Simulation summary

Formula; Space group; System; observed; Functional; Remark; Result
Mn3FeCo2Ni2; C222; -; -; PET-OMat-S (machine-learned potential); -; volume 11.1 Å³ per atom
HfPtPdAg; I-4m2; -; -; PET-OMAD-S (machine-learned potential); -; "elastic constant C44 100.4 GPa; Poisson's ratio (Hill average) 0.318; longitudinal speed of sound in a polycrystal 4.341 km/s; transverse speed of sound in a polycrystal 2.243 km/s; elastic Debye temperature 295.6 K"
TiMoGeSi3; C2; -; -; MS2; doubtful: it includes the strain energy of another functional's geometry; formation energy -0.35 eV per atom
VTe2; P-3m1; -; -; r2SCAN+D3(BJ); doubtful: the cells may be in different spin or electronic states, so their differences needn't come from the stated change; lowest optical phonon at the zone centre (negative if imaginary) 77.64 cm⁻¹
KNaAl2Po3Te; C2; -; -; r2SCAN+SOC; -; mean electron effective mass 0.32 electron masses
Y2CN2O2; P63/mmc; -; -; r2SCAN; -; "lowest optical phonon at the zone centre (negative if imaginary) 19.47 cm⁻¹; mean lattice thermal conductivity at 300 K 8.499 W/(m K); lattice thermal conductivity across the c axis at 300 K 10.44 W/(m K); mean lattice thermal conductivity at 300 K with a single isotope of each element 8.501 W/(m K)"
B2PAs; Pmc21; +1.2% biaxial strain in the (001) plane; -; rSCAN; -; "energy relative to the unstrained cell 4.754 meV/atom; mean in-plane stress, positive in tension 5.018 GPa"
Bi5SbWO12; P1; +4.5% biaxial strain in the (010) plane, other dimensions held; -; HSE06; -; theoretical band gap 3.49 eV
ordered LiHgP0.5Sb0.5; R3m; -1.5% uniaxial strain along [1-100], other dimensions held; -; PBEsol; -; lowest optical phonon at the zone centre (negative if imaginary) 28.63 cm⁻¹
MgNi5; Cmmm; -; -; HSE06; doubtful; formation energy -0.10 eV per atom
BeZn3Te3S; Cm; -; -; PBEsol; -; static dielectric constant 10.7
ordered SrSe0.25Te0.5S0.25; Cmmm; -; -; PET-OMat-S (machine-learned potential); -; "shear modulus (Hill average) 23.70 GPa; Young's modulus (Hill average) 58.44 GPa; highest zone-centre vibration of the computed cell 168.6 cm⁻¹; energy of mixing from Sr4SeTe3 and Sr4SeS3 in the Cmmm structure 54.24 meV/atom; Poisson's ratio (Hill average) 0.233; longitudinal speed of sound in a polycrystal 3.946 km/s"
Li2BeSnTe4; I-4; -; -; rMGGAC; -; theoretical smallest direct gap 2.369 eV
YIn2AlN4; Pm; -; -; PBEsol; -; "hole mass (harmonic mean over directions) 1.521 m_e; shear modulus (Hill average) 49.54 GPa; Young's modulus (Hill average) 133.0 GPa; Poisson's ratio (Hill average) 0.342; longitudinal speed of sound in a polycrystal 6.006 km/s"
AgInSnTe2Se2; P1; -; -; SCAN+rVV10; -; mean electron effective mass 0.10 electron masses
ordered In0.75Ga0.25As; P-4m2; on the lattice of In3GaSb4; unstrained In0.75Ga0.25As (alloy, F-43m): band gap 0.57 eV (12 K, band-to-band photoluminescence peak); r2SCAN+SOC; -; theoretical band gap 0.00 eV